Simulation summary

formula  symmetry  case  theory  remark  result  experiment
SnSi7C8  Pm, #6  +2.25% shear strain between [010] and [001]  DFT (PBE)  -  εs 11.1  -
HfTiTaN3  P-3m1, #164  +1.5% biaxial strain in the (0001) plane  DFT-LDA  -  a 3.110 Å; cell parameter along the c axis 14.80 Å; crystallographic density Dx 12.03 g/cm3; mean nearest-neighbour (NN) spacing 2.165 Å; min. Ta–1NN distance 2.168 Å; longest Ta bond length in the first coordination shell 2.191 Å  -
Pb5S2Se2Te  I4mm, #107  I4mm order with 40% unlike pairs  PET-OMAD-S (machine-learned potential)  -  relative energy vs. the I4mm ordering with 60% heteroatomic pairs 4.917 meV/atom  -
Li2PtGa  F-43m, #216  -  DFT-LDA  without LO-TO splitting  highest optical phonon frequency at Γ 442 1/cm  -
KCoF3  P4/mmm, #123  -  DFT (PBEsol)  -  a 4.001 Å; cell parameter along the c axis 8.117 Å; crystallographic density Dx 3.962 g/cm3; mean nearest-neighbour (NN) spacing 2.172 Å; min. F–1NN distance 2.001 Å; longest F bond length in the first coordination shell 2.029 Å  KCoF3 (cubic perovskite, Pm-3m): density 3.821 g/cm³ (298 K, X-ray density)
wurtzite CuI  P6_3mc, #186  -0.8% uniaxial strain along [0001]  GFN1-xTB (tight binding)  -  E_strained − E_unstrained 0.405 meV/atom; axial stress under uniaxial loading (tensile positive) -0.540 GPa  -
RhIrO4  Cmmm, #65  -0.8% uniaxial strain along [001]  DFT (PBEsol)  -  average volume per atom 10.4 A^3/atom  -
Rb2V2Ga2O7  Imm2  -  PBE+U  -  a 5.986 Å; length of lattice vector b 8.987 Å; cell parameter along the c axis 10.43 Å  -
2H-SnS2  -  +2% biaxial strain in the (0001) plane  PBEsol+D3  -  E_strained − E_unstrained 7.568 meV/atom; average in-plane stress (σxx + σyy)/2 (tensile > 0) 2.808 GPa  -
LaCoO3  Imma  spins ferromagnetic  DFT (PBEsol)  -  E_f -2.34 eV/atom  LaCoO3 (R-3c): formation enthalpy -1232 kJ/mol (powder, 298.15 K, acid solution calorimetry)
MgZnO2  P3m1  +2% biaxial strain in the (0001) plane  DFT (PBE)  -  theoretical lowest direct band-gap energy E_dir 1.695 eV  MgZnO2 (alloy, P63mc): band gap 4.5 eV (film)
Co7Pd3  P3m1, #156  -  DFT (PBE)  -  average volume per atom 12.4 A^3/atom  -
PtNi3Ge2Si2  Pm, #6  -  DFT (PBE)  -  a 5.426 Å; length of lattice vector b 3.470 Å; cell parameter along the c axis 5.861 Å; crystallographic density Dx 8.616 g/cm3; mean nearest-neighbour (NN) spacing 2.353 Å; angle β between the conventional lattice vectors a and c 90.40 °  -
Cd3CTe  Pmmm, #47  at 2 GPa  DFT (PBE)  -  a 3.768 Å; cell parameter along the c axis 6.985 Å; crystallographic density Dx 6.931 g/cm3; mean nearest-neighbour (NN) spacing 2.426 Å; dilatation ΔV/V -3.700 %  -
In2GeSiO7  Cm, #8  -2% biaxial strain in the (001) plane  DFT (PBEsol)  -  electron effective mass 0.30 m_e  -
Sr2ZrTiO6  Fm-3m, #225  -1% biaxial strain in the (111) plane  DFT (PBE)  -  theoretical lowest direct band-gap energy E_dir 2.437 eV  -